DFT results

DFT-r2SCAN run on Ti3SiGe4 [#156] finished: volume = 24.4 Å³/atom
DFT-PBEsol run on Ru5Si3 [#193] finished: density of states within about 0.4 eV of the Fermi level = 0.726 states/eV per atom
DFT-PBEsol run on In6Te7 [P21/m] finished: volume = 30.1 Å³/atom
PET-MAD-S 1.6 (machine-learned potential) run on Hf2Ge [I4/mcm], +1.5% biaxial strain in the (100) plane finished: energy relative to the unstrained cell = 6.276 meV/atom, mean in-plane stress, positive in tension = 3.399 GPa
DFT-PBEsol run on GaYN2 [#141] finished: formation energy = -0.94 eV/atom
DFT (LDA) run on HgAuAgSiTe4 [#82] finished: volume = 29.7 Å³/atom
DFT-PBEsol run on HfZr2GeO8 [P-4m2] finished: mean electron effective mass = 0.34 m_e
rev-vdW-DF2 run on Hg2SSe [Amm2] finished: volume = 23.8 Å³/atom
DFT-PBE run on Ir3Si [#221], on the lattice of Ni3Si finished: calculated band gap = 0.00 eV
DFT-PBEsol run on Bi2TaSbO8 [Cm], -0.75% biaxial strain in the (010) plane finished: longest distance from O to its first shell of neighbours = 2.414 Å, strain normal to the (010) plane = 0.202 %
DFT-PBEsol run on SnSi6Ge7 [#5], -0.5% biaxial strain in the (100) plane finished: volume = 22.0 Å³/atom
MACE-MPA-0 (machine-learned potential) run on B2 YZn [Pm-3m] finished: longitudinal speed of sound in a polycrystal = 4.191 km/s, transverse speed of sound in a polycrystal = 2.360 km/s, elastic Debye temperature = 275.4 K; vs experiment: Debye temperature = 307 K (from the elastic constants, on a single crystal)